M-type LuTaO4 [C2/c] was studied in r2SCAN meta-GGA, where its heat of formation equals -3.5 eV/atom.
LiLa2NbO6 [P21/c] (+3% shear strain between [001] and [010]) was studied in HSE06 hybrid DFT, where its computed direct gap E_g,dir equals 5.196 eV, its elastic strain energy equals 2.453 meV per atom and its shear stress equals 2.032 GPa.
SeOCl2 [P21/m] was studied in r2SCAN+D3(BJ), where its average volume per atom equals 25 Å3/atom.
antipolar orthorhombic zirconium(IV) oxide was studied in HISS, where its computed direct gap E_g,dir equals 6.407 eV. In experiments on ZrO2 (monoclinic, P21/c), the smallest direct gap is 5.3 eV (electron energy loss spectroscopy).
Ir3Li [P4/mmm] (on the lattice of Ir3Zn) was studied in r2SCAN meta-GGA, where its intrinsic resistivity at 300 K equals 12 micro-ohm cm.
Within PET-OMat-S (machine-learned potential), Ba3SrZn2As2Sb2 [Pm] (remark: without LO-TO splitting) is found to have a maximum zone-center phonon frequency (no LO-TO splitting) of 239 cm-1.
HfZr3Cu2 [P4mm] was studied in r2SCAN+rVV10, where its average volume per atom equals 19 Å3/atom.
TaRuAgCu [Pmmm] was studied in HISS, where its density of states within about 0.2 eV of the Fermi energy equals 0.548 states/eV per atom and its average v_F equals 4.011 10⁵ m/s.
TiMo2Si2C5 [R3m] (+2% biaxial strain in the (0001) plane) was studied in r2SCAN meta-GGA, where its frequency of the lowest Γ-point optical mode (negative values denote imaginary frequencies) equals 69.83 cm-1.
Within r2SCAN meta-GGA, Na2BeGeSe3S [P1] (-1.5% biaxial strain in the (001) plane) is found to have a frequency of the lowest Γ-point optical mode (negative values denote imaginary frequencies) of 68.13 cm-1, an average electronic part of the relative permittivity of 5.089 and a direction-averaged n(0) of 2.256.
Within DFT-LDA, KRbSnCl6 [P3m1] (remark: doubtful: it includes the strain energy of another functional's geometry) is found to have a heat of formation of -1.6 eV/atom.
Within DD-PBE0, Na2CaGeCl6 [R3] (-0.75% biaxial strain in the (0001) plane) is found to have a computed direct gap E_g,dir of 6.312 eV.
Within N12, Ba2PtAu [Amm2] (at 1.5 GPa) is found to have a density of states within about 0.2 eV of the Fermi energy of 0.542 states/eV per atom and an average v_F of 5.262 10⁵ m/s.
Within r2SCAN meta-GGA, Li3AsSe3S [Cm] is found to have an orientationally averaged effective hole mass (harmonic average) of 1.117 mₑ.
Within r2SCAN meta-GGA, CsKAuCl [R3m] is found to have a unit-cell edge length a of 4.747 angstrom, a length of lattice vector c of 24.18 angstrom, a ρ_calc of 4.271 g/cc, an average nearest-neighbor distance of 3.316 angstrom and an average nearest-neighbor distance around K (CN = 6) of 3.289 angstrom.
BaPtBiO6 [P312] (-0.5% uniaxial strain along [11-20]) was studied in DFT (PBEsol) (remark: without LO-TO splitting), where its maximum zone-center phonon frequency (no LO-TO splitting) equals 630 cm-1.